| Formula | Space group | Case | measured | Method | Remark | Result |
|---|---|---|---|---|---|---|
| monoclinic B2 Ga2 Nb3 Ta1 | Cm, monoclinic | - | - | r²SCAN | - | average volume per atom 15 Å³/atom |
| CdAl4As4S | R3m | - | - | LDA | doubtful: it includes the strain energy of another functional's geometry | formation energy -0.5 eV per atom |
| CsMgZn3As3 | Pmm2 | - | - | r²SCAN | - | average volume per atom 24 Å³/atom |
| tetragonal La1 N1 Rh2 Si2 | I4/mmm, tetragonal | (100)-plane biaxial strain: +1.5% | - | r²SCAN | - | average volume per atom 16 Å³/atom |
| monoclinic Br2 Cd1 Cl1 Rb1 | P21/m, monoclinic | - | - | r²SCAN | - | formation energy -1.6 eV per atom |
| Mg2Zn3S3Te2 | R3m | - | - | r²SCAN | - | calculated E_g^dir 1.124 eV |
| HgCaC4N4S4 | I-4 | - | - | PBEsol | doubtful: two programs disagree under PBEsol | average volume per atom 20 Å³/atom |
| triclinic Cl1 H1 Hg1 | P1, triclinic | - | - | rVV10 | - | direction-averaged hole mass m_h (harmonic mean) 1.641 mₑ |
| tetragonal Si1 Zr2 | I4/mcm, tetragonal | - | volume = 19.29 Å³/atom (diffraction) | MACE-MPA-0 (machine-learned potential) | - | average volume per atom 19 Å³/atom |
| tetragonal Rh2 Sc3 Zn1 | P4/mmm, tetragonal | - | - | r²SCAN | - | density of states N(E) averaged over approximately E_F ± 0.2 eV 0.417 states/eV per atom; Voigt–Reuss–Hill shear modulus 53.79 GPa; Young's modulus (Voigt–Reuss–Hill average) 139.8 GPa; C11 191.2 GPa; C12 88.13 GPa; C13 83.58 GPa |
| monoclinic Pb1 Sn2 Te4 Zn1 | C2/m, monoclinic | - | - | r²SCAN | - | mean bond length between the Pb site and its 6 nearest neighbours 3.209 Å |
| La2Au4Zn2GaSn | C222 | - | - | PBEsol | - | D_calc 10.82 g/cm3; average nearest-neighbor distance ⟨d_NN⟩ 2.726 Å; cell parameter a 6.129 Å; b 11.36 Å; unit-cell edge length c 6.105 Å; average nearest-neighbor distance around Ga (CN = 4) 2.547 Å |
| TiGeO4 | Cmmm | - | - | rigid-ion Morse (force field) | - | average volume per atom 10 Å³/atom |
| monoclinic Al1 Au1 S2 | C2/c, monoclinic | (001)-plane biaxial strain: +0.75% | - | PBEsol+D3 | - | calculated E_g^dir 1.039 eV |
| orthorhombic Cu1 Hf1 Ni1 Rh1 | Pmmm, orthorhombic | (001)-plane biaxial strain: +1.6% | - | HSE06 | - | calculated electronic band gap 0.0 eV |
| monoclinic Al2 In2 N3 Sb1 | C2, monoclinic | - | - | PBEsol | - | average volume per atom 16 Å³/atom |
| trigonal Ge1 S3 Se3 Sn2 | P3m1, trigonal | - | - | HSE06+D3(BJ) | without LO-TO splitting | highest Γ-point phonon frequency 360 1/cm |
| Mo3Au2 | I4/mmm | on the lattice of Ta3Au2 | - | PBEsol | without LO-TO splitting | highest Γ-point phonon frequency 244 1/cm |
| monoclinic Pb5 S2 Se1 Te2 | C2/m, monoclinic | - | - | HSE06 | doubtful: it includes the strain energy of another functional's geometry | formation energy -0.5 eV per atom |
| monoclinic O2 Si1 | C2, monoclinic | (010)-plane biaxial strain: -0.8% | - | PBEsol | - | lowest zone-center optical phonon frequency (negative if imaginary) 36.36 1/cm |
| rhombohedral Cd1 Pb4 S1 Te4 | R-3m, rhombohedral | at a pressure of 2 GPa | - | CAM-B3LYP | - | calculated E_g^dir 3.236 eV |
| tetragonal Al3 Co4 In3 Mn2 | I4/mmm, tetragonal | - | - | r²SCAN | doubtful: two programs disagree under PBEsol | magnetic moment per atom 0.8 μB per atom |
| tetragonal Al2 In1 Ti3 | P4/mmm, tetragonal | - | - | PBEsol | - | average volume per atom 17 Å³/atom |
| NiSn | Pmmn | - | - | HSE06 | - | calculated electronic band gap 0.0 eV |